First-principles data

DFT-r2SCAN run on hafnium tantalum aluminum carbide Hf3Ta3Al6C10 (No. 156), under 10 GPa pressure finished: V/N = 11.0 Å³ per atom
DFT-PBEsol run on corundum-type gallium sesquioxide finished: V/N = 9.7 Å³ per atom [experimental value: Ga2O3 (C2/m): volume = 10.44 Å³/atom (273 K, diffraction)]
PET-OMat-S (machine-learned potential) run on trigonal trimagnesium dibismuthide finished: V/N = 28.7 Å³ per atom
MACE-MPA-0+D3(BJ) (machine-learned potential) run on Ge3Si3N8 (R3), -4.5% biaxial strain in the (0001) plane finished: V/N = 9.9 Å³ per atom
PBE+D3 run on GaAlNSb (R3m) finished: V/N = 19.3 Å³ per atom
r²SCAN+rVV10 run on tantalum zirconium telluride TaZrTe4 (No. 10) finished: V/N = 28.8 Å³ per atom
DFT (LDA) run on Hg3CdS2Te2 (No. 123), under 3 GPa pressure finished: V/N = 22.7 Å³ per atom
Stillinger-Weber (force field) run on HgZnSSe (No. 160) finished: V/N = 23.8 Å³ per atom
DFT-PBEsol run on GeSiO4 (No. 4) finished: V/N = 15.6 Å³ per atom
DFT-PBE run on Ti3Hf2C2N3 (No. 160), under biaxial strain of -2.4% in the (0001) plane finished: V/N = 10.4 Å³ per atom
PBE+D3(BJ) run on tantalum platinum selenide TaPtSe4 (No. 10) finished: V/N = 21.7 Å³ per atom
PET-OMat-S (machine-learned potential) run on chromium iron cobalt germanide CrFeCo4Ge2 (No. 166), under biaxial strain of +1% in the (0001) plane finished: V/N = 12.0 Å³ per atom